Calculations on NbSiC₂ (P3m1, trigonal) with PET-OMat-S (machine-learned potential) yield a polycrystalline shear modulus in the Voigt-Reuss-Hill approximation of 45.43 GPa, an isotropic Young's modulus in the Voigt–Reuss–Hill (VRH) scheme of 126.2 GPa, an elastic tensor component C11 of 316.9 GPa, an elastic tensor component C12 of 108.4 GPa, an elastic tensor component C13 of 121.5 GPa and an elastic tensor component C33 of 382.4 GPa.
With DFT-LDA, we obtain for Mo₂S₂SeTe (P3m1, trigonal) ((0001) plane strained biaxially by +1.2%) (remark: doubtful: the gap is so narrow that the bands may be crossed or inverted) a calculated E_g (direct) of 0.447 eV.
With r2SCAN+D3(BJ), we obtain for NbReS₂Se₂ (P6̄m2, hexagonal) ((0001) plane strained biaxially by -1.5%) a cell length a of 3.300 Å, a length of lattice vector c of 12.31 Å, a crystallographic density D_x of 7.169 g/cm3, a mean NN distance of 2.479 Å, a shortest S nearest-neighbour distance of 2.393 Å and a distance from S to its farthest first-shell neighbor of 2.393 Å.
With GFN1-xTB (tight binding), we obtain for the hafnium titanium oxide HfTi₃O₈ (Cm, monoclinic) ((100) plane strained biaxially by -2%) (remark: doubtful) a hole effective mass (harmonic mean over directions) of 4.585 m₀.
Calculations on Ta5NbC6 (P-6) with DFT (PBE) yield a N(E) within ~0.4 eV of E_F of 0.511 states/eV per atom.
Calculations on KTa3O8 (Pmmn) with SevenNet-l3i5 (machine-learned potential) yield a lowest zone-center optical phonon frequency (negative if imaginary) of 46.92 cm^-1.
Calculations on a two-dimensional structure of lead tin oxide PbSn₃O₄ with HSE06@PBE (remark: doubtful) yield an E_vac − E_VBM of 5.3 eV.
With hybrid DFT (HSE06), we obtain for the titanium germanide TiGe (F4̄3m, cubic) a calculated E_g (direct) of 0.578 eV.
Calculations on the tantalum niobium carbide TaNb₂C₃ (R32, rhombohedral) (+1.5% strain applied along the [0001] axis) with DFT (PBE) yield a N(E) within ~0.2 eV of E_F of 0.811 states/eV per atom.
As measured, Y2O3 (Ia-3) has a band gap of 5.5 eV. With DFT (PBEsol), we obtain for monoclinic Y2O3 (C2/m) a calculated E_g (direct) of 4.179 eV.
With hybrid DFT (HSE06), we obtain for a two-dimensional structure of barium lead tin fluoride BaPbSn₂F₈ (isotropic in-plane strain of +1.5%) an E_vac − E_VBM of 6.8 eV.
With LAK, we obtain for intermetallic MnFePtNi (Pmmm, orthorhombic) (remark: doubtful: it includes the strain energy of another functional's geometry) an E_f of -0.4 eV/atom.
Calculations on WTaS₂Se₂ (P6̄m2, hexagonal) with PBE+D3(BJ) yield an E_f of -0.9 eV/atom.
Calculations on the yttrium scandium nitride YSc₄N₅ (C2/m, monoclinic) ((001) plane strained biaxially by -2%) with DFT (PBEsol) yield a strain energy of 14.34 meV/atom and an average of the two in-plane principal stresses (tension taken as positive) of -9.804 GPa.
With DFT (PBEsol), we obtain for intermetallic AuIn₄ (Ccce, orthorhombic) a volume of 24 Å3/atom.
Calculations on ZrSi2O6 (C222) (on the lattice of GeSi2O6) with HSE06@PBE yield a calculated band-gap energy of 6.2 eV.
Calculations on HfSnSi₂O₈ (I4̄m2, tetragonal) (-1% strain applied along the [001] axis) with DFT (PBEsol) yield an electron effective mass of 0.42 m₀.
Calculations on Na₃B₂V₃O₁₂ (P31m, trigonal) with PBE+U yield a largest atomic spin magnetic moment of 0.000 μB.
With DFT (PBE), we obtain for the ruthenium niobium oxide RuNbO₄ (Cmmm, orthorhombic) (+2.4% strain applied along the [100] axis) a calculated band-gap energy of 0.0 eV.
With rSCAN, we obtain for Pb2STe (P4/mmm) an E_f of -0.5 eV/atom.
With DFT (r2SCAN), we obtain for InGaPAs (Cm, monoclinic) a calculated E_g (direct) of 0.852 eV.
With HSE06@PBE, we obtain for LuNbP₂I₂ (Pm, monoclinic) a calculated E_g (direct) of 1.967 eV.
With GFN1-xTB (tight binding), we obtain for the gallium aluminum arsenide Ga₂AlAs₃ (Imm2, orthorhombic) ((001) plane strained biaxially by -1%) a strain energy of 1.243 meV/atom and an average of the two in-plane principal stresses (tension taken as positive) of -0.874 GPa.
Calculations on HfTeF2 (P4/mmm) (+2% biaxial strain in the (001) plane) with DFT (PBEsol) (remark: without LO-TO splitting) yield an ω_max(Γ) of 359 cm^-1.
Experiment gives unstrained NiFe (tetrataenite, P4/mmm) a density of 8.28 g/cm³. Experiment gives unstrained NiFe (tetrataenite, tetraauricupride type, P4/mmm) a = 2.533, c = 3.582 Å (primitive tetragonal cell, Z=1). With DFT (PBEsol), we obtain for tetrataenite (NiFe) ((110) plane strained biaxially by +1%) a cell length a of 2.463 Å, a length of lattice vector c of 3.570 Å, a crystallographic density D_x of 8.782 g/cm3, a mean NN distance of 2.463 Å, a shortest Ni nearest-neighbour distance of 2.463 Å and a distance from Ni to its farthest first-shell neighbor of 2.508 Å.
With HSE06@PBE, we obtain for HfZrSnSiO₈ (Pmmm, orthorhombic) a calculated band-gap energy of 3.7 eV.
In experiments on unstrained YNi (Pnma), the volume is 20.34 Å³/atom (diffraction). With DFT (PBEsol), we obtain for FeB-type YNi (Pnma, orthorhombic) ((100) plane strained biaxially by +0.75%) a volume of 19 Å3/atom.
With r2SCAN+D3(BJ), we obtain for the calcium silicide Ca₂Si (Fm3̄m, cubic) a volume of 30 Å3/atom.
With rev-vdW-DF2, we obtain for Sc2GeSb2Se7 (P-3m1) (remark: doubtful) a hole effective mass (harmonic mean over directions) of 0.638 m₀.
Calculations on Ti3NbN4 (R-3m) (+4.5% biaxial strain in the (0001) plane, other dimensions held) with PET-OMat-S (machine-learned potential) yield a strain energy of 69.34 meV/atom and an average of the two in-plane principal stresses (tension taken as positive) of 22.68 GPa.
Calculations on TiGeO₄ (P2₁/c, monoclinic) (-3% strain applied along the [100] axis) with DFT (PBEsol) yield a volume of 10 Å3/atom.
Calculations on the barium indium oxide Ba₃In₂O₆ (I4/mmm, tetragonal) (+1.2% strain applied along the [001] axis) with DFT (PBEsol) yield a strain energy of 0.852 meV/atom and a longitudinal stress in uniaxial tension (+) or compression (−) of 1.482 GPa.